First-principles data

Within r2SCAN+rVV10, BaCa3Se4 [No. 166] is found to have a computed band gap Eg of 2.17 eV.

CoGeTe4 [P-3m1] was studied in r2SCAN+D4, where its computed band gap Eg equals 0.00 eV.

Within HSEsol, Ge3SiO8 [No. 65] is found to have a computed band gap Eg of 4.74 eV.

Within r2SCAN+U, chromium tantalate [No. 26] is found to have a computed band gap Eg of 2.04 eV. Experimentally, CrTaO4 (alloy, P42/mnm) has a band gap of 2.82 eV (UV-vis diffuse reflectance).

Within HSE06, CsSn2As3 [No. 115] is found to have a computed band gap Eg of 0.00 eV.

Within HSE06, molybdenum(VI) oxide [No. 146] is found to have a computed band gap Eg of 3.94 eV. Experiment gives MoO3 (Pnma) an optical gap of 3.1 eV (commercial sample, approximate, optical absorption edge).

RbDyP2O7 [P21/c] was studied in HSE06 (remark: 4f levels left out), where its computed band gap Eg equals 6.85 eV.

Within r2SCAN+rVV10, Zn3CoS4 [No. 215] is found to have a computed band gap Eg of 1.57 eV.

Within HSE06, Ag2BiHg2Al4SbTe6 [No. 25] is found to have a computed band gap Eg of 0.29 eV.

Within r2SCAN+rVV10, ZnAlAsSe [No. 160] is found to have a computed band gap Eg of 2.00 eV.

Within DD-r2SCANH with spin-orbit coupling, Mg2Pt3O8 [No. 186] is found to have a computed band gap Eg of 3.26 eV.

SnGe2O6 [No. 162] was studied in evGW0, where its computed band gap Eg equals 4.27 eV.

Within r2SCAN, LaBiHf2O7 [No. 78] is found to have a computed band gap Eg of 3.94 eV.

lanthanum arsenate [No. 141] was studied in HSE06, where its computed band gap Eg equals 6.10 eV.

rhombohedral Al4C3 [R-3m] was studied in DD-RSH-CAM, where its computed band gap Eg equals 2.31 eV. In experiments on it, the band gap is 3.0 eV (approximate value).

Within G0W0 with spin-orbit coupling, PbTeO3 [P21/c] is found to have a computed band gap Eg of 4.54 eV.